Calculated properties

Within r²SCAN, NaGe6As6 in #12 is found to have a formation energy from the elements of -0.10 eV/atom. Within r²SCAN+D4, Li2BiCuI6 in R3 is found to have a decomposition energy (negative if stable) of 36 meV per atom. Within r²SCAN, for the best-conducting or the mean polarisation, AcB6 in #191 is found to have a lowest plasmon energy for the electric field along the most conductive direction or averaged over directions of 1.77 eV. Within PBEsol, PbRh2Th in #225 is found to have a cell volume per atom of 20.0 A^3/atom. Within r²SCAN, LiBaHSe in P4/nmm is found to have a cell volume per atom of 21.5 A^3/atom. Within r²SCAN+rVV10, Li2In2SiSe4 in Ibam is found to have a cell volume per atom of 24.8 A^3/atom. Within r²SCAN, AgBe2InTe4 in I-4 is found to have a cell volume per atom of 27.7 A^3/atom. Within r²SCAN, tungsten dichloride dioxide in #31 is found to have a formation energy from the elements of -1.79 eV/atom. Experiment gives WO2Cl2 (Immm) a formation enthalpy of -780.3 kJ/mol, or -1.617 eV/atom (298.15 K). Within r²SCAN+rVV10, rock-salt lutetium monoselenide is found to have a cell volume per atom of 21.7 A^3/atom. Experiment gives it a volume of 21.67 Å³/atom (diffraction). Within r²SCAN, AlMnOs2 in #225 is found to have a formation energy from the elements of -0.33 eV/atom. Within HSE06, B-niobium pentoxide is found to have a cell volume per atom of 12.0 A^3/atom. Measurements on it find a volume of 11.91 Å³/atom (diffraction). Within Boltzmann equation in r²SCAN, Cu4SnP10 in R3m is found to have an average lattice thermal conductivity at 300 K from the Boltzmann transport equation with r2SCAN of 2.47 W/m·K, a lattice thermal conductivity anisotropy ratio κ_max/κ_min at 300 K (BTE, r2SCAN) of 1.25 and a lowest principal lattice thermal conductivity at 300 K from the phonon Boltzmann equation with r2SCAN force constants of 2.28 W/m·K.